- columbite-type zinc metavanadate: HSE06 calculated E_g 3.51 eV [measured: ZnV2O6 (C2/m): band gap = 2.09 eV (powder, diffuse reflectance)]
- Ba4Zr3O10 (space group I4/mmm): HSE06 calculated E_g 4.71 eV
- BiSbTeSe2 (space group R3m): HSE06 calculated E_g 0.73 eV [measured: BiSbTeSe2 (alloy, R-3m): band gap = 0.26 eV (5 K, onset of infrared transmittance)]
- monoclinic SbTe2 (space group C2/m): HSE06 calculated E_g 0.43 eV
- Zr8NbV15O56 (space group R3): HSE06 calculated E_g 4.06 eV
- hexagonal BSTa2 (space group P63/mmc): r2SCAN calculated E_g 0.00 eV
- chalcopyrite copper indium telluride: HSEsol calculated E_g 1.05 eV [measured: band gap = 0.95 eV]
- trigonal BiGeNaTe3 (space group P3m1): HSE06+D3 calculated E_g 1.33 eV
- trigonal GaLaO6Te (space group P-31c): HSE06 calculated E_g 5.33 eV
- orthorhombic Cd2HgSeTe2 (space group Cmc21): G0W0 with spin-orbit coupling calculated E_g 0.85 eV
- CuIn3Se5 (space group P1): HSE06 calculated E_g 1.19 eV [measured: CuIn3Se5 (phase not stated): band gap = 1.21 eV (298 K)]
- hexagonal AuBi (space group P63/mmc): r2SCAN+rVV10 calculated E_g 0.00 eV
- cubic GaIn26P27 (space group F-43m): DD-r2SCANH with spin-orbit coupling calculated E_g 1.56 eV
- ZnZr6N3 (space group P21/m): HSE06 calculated E_g 0.00 eV
- rhombohedral BaNiF6 (barium hexafluoronickelate(IV)) (space group R-3m): HSE06 calculated E_g 4.03 eV
- monoclinic HfTe4 (space group P21/m): HSE06 calculated E_g 0.68 eV
- trigonal CdMg2O3 (space group P-3m1): DD-r2SCANH with spin-orbit coupling calculated E_g 4.92 eV
- Ga24SnSi5O48 (space group P2/m): r2SCANh calculated E_g 4.27 eV
- rhombohedral CaHgO2 (space group R-3m), start: r²SCAN: GW (G0W0@r2SCAN) calculated E_g 4.43 eV
- triclinic Ca16Ge15O48Si (space group P-1): r2SCANh calculated E_g 3.87 eV
- monoclinic O8TlW2Y (space group C2/c): DD-r2SCANH with spin-orbit coupling calculated E_g 4.81 eV
- tetragonal GeK4Se4 (space group P-421c): HSE06 calculated E_g 2.96 eV [measured: GeK4Se4 (cubic): band gap = 2.46 eV]
- KHg(OCN)3 (space group Pnma): HSE06 calculated E_g 4.78 eV
- triclinic PbC2O4 (lead oxalate) (space group P-1): HSE06 calculated E_g 4.15 eV